Computed values

Ga4Al4Sb5As3 (space group P3m1) (-0.75% biaxial strain in the (11-20) plane) was studied in LDA, where its theoretical band gap equals 0.00 eV. Within GGA-PBEsol, AgC2N3 (silver(I) dicyanamide) (space group Cmcm, no. 63) (uniaxially strained by -1% along [001]) is found to have a theoretical band gap of 2.71 eV. Ta3MoC4 (space group I4/mmm, no. 139) was studied in HSE06, where its theoretical band gap equals 0.00 eV. Within HSE06, BaCu2O2 (space group I41/amd) (+3% uniaxial strain along [001], other dimensions held) is found to have a theoretical band gap of 2.94 eV. Y2NiO4 (space group I4/mmm, no. 139) was studied in HISS, where its theoretical band gap equals 3.43 eV. Within BLYP, Ag4CuNiSn2 (space group Pm) (+1% uniaxial strain along [100], other dimensions held) (remark: doubtful: it relaxed to a cell whose proportions differ from the given one's by over 8%) is found to have a theoretical band gap of 0.00 eV. Within r²SCAN, NiAu8 (space group I4/mmm, no. 139) (ε = +2% along [100], all other strain components zero) is found to have a theoretical band gap of 0.00 eV. Mg2GdCu (space group I4/mmm, no. 139) was studied in HSE12s, where its theoretical band gap equals 0.00 eV. Within vdW-DF-cx, BaAg2AlSe4 (space group I-42m) is found to have a theoretical band gap of 0.00 eV. ScPS4 (scandium thiophosphate) (space group P-1, no. 2) (under biaxial strain of -2.25% in the (001) plane, other dimensions fixed) was studied in rev-vdW-DF2, where its theoretical band gap equals 1.57 eV. LiTaF6 (space group P42/mcm) was studied in r2SCAN0+SOC, where its theoretical band gap equals 9.26 eV. CuAuBi2Te6 (space group Cm, no. 8) (uniaxially strained by +2.4% along [001]) was studied in HISS+SOC (remark: doubtful: the gap is so narrow that the bands may be crossed or inverted), where its theoretical band gap equals 0.13 eV. Ag2AuSb4 (space group C2/m, no. 12) was studied in MS-PBEl, where its theoretical band gap equals 0.00 eV. LuAg5 (space group C2/m, no. 12) was studied in r2SCAN+SOC, where its theoretical band gap equals 0.00 eV. Within WC, chalcopyrite CuAlS2 (space group I-42d) (-1% biaxial strain in the (110) plane) is found to have a theoretical band gap of 1.78 eV. Experimentally, unstrained CuAlS2 (chalcopyrite, I-42d) has a band gap of 3.5 eV. NiVO4 (space group C2/m, no. 12) (ε = +3% along [010], all other strain components zero) was studied in PBEsol+DMFT, where its theoretical band gap equals 0.00 eV. CO2 (carbon dioxide) (space group P4_2/mnm, no. 136) (under 2 GPa) was studied in HSE06+D3, where its theoretical band gap equals 8.42 eV. Within GGA-PBEsol, RuMo4Ni (space group P3m1) (at 5 GPa) is found to have a theoretical band gap of 0.00 eV. Within HSEsol, HfNbGaC (space group P-6m2, no. 187) is found to have a theoretical band gap of 0.00 eV. C18H16N2O4 (space group P-1, no. 2) (-3% biaxial strain parallel to (100)) was studied in r²SCAN, where its theoretical band gap equals 2.82 eV. Within LDA, MgCdSe2 (space group P4/mmm, no. 123) is found to have a theoretical band gap of 0.00 eV. SnHg3S4 (space group P-43m, no. 215) was studied in GW (G0W0 from r2SCAN), where its theoretical band gap equals 1.00 eV. Within HSE06, cubic Hf3N4 (space group I-43d) (+3% biaxial strain in the (110) plane, other dimensions held) is found to have a theoretical band gap of 1.97 eV. In the lab, unstrained Hf3N4 (I-43d) shows a band gap of 1.8 eV (at an unstated temperature, by x-ray absorption and emission). MgGa2SSe3 (space group P1, no. 1) was studied in HSE06, where its theoretical band gap equals 3.09 eV. Within HSE06+D3, C2H7N3O2 (space group P-1) (at 1 GPa) is found to have a theoretical band gap of 5.12 eV. C3H5AuClN (space group P21/m) was studied in HSE06+D3, where its theoretical band gap equals 4.87 eV. Within HSE12, InGaS3 (space group Cmc2_1, no. 36) (uniaxially strained by +1% along [001]) is found to have a theoretical band gap of 3.07 eV. In the lab, unstrained InGaS3 (P61) shows a band gap of 2.73 eV (imaging spectroscopic ellipsometry). IrNiSi (space group P4/nmm, no. 129) (under 1.5 GPa) was studied in GGA-PBEsol, where its theoretical band gap equals 0.00 eV. MgIn2HfO6 (space group R-3, no. 148) (uniaxially strained by -0.5% along [1-100]) was studied in HSE06, where its theoretical band gap equals 4.26 eV. Rb2CaMgSb2 (space group P-4m2, no. 115) (uniaxially strained by -0.5% along [001]) was studied in GW (G0W0 from PBEsol), where its theoretical band gap equals 1.83 eV. Within HSE06+D3(BJ), GeAsSe (space group Pnna, no. 52) (uniaxially strained by +3% along [100]) is found to have a theoretical band gap of 2.19 eV. beta-gallium sesquiselenide (uniaxially strained by -1% along [001]) was studied in TASK, where its theoretical band gap equals 2.37 eV. In experiments on unstrained Ga2Se3 (β, Cc), the band gap is 1.96 eV (300 K, indirect, electroabsorption).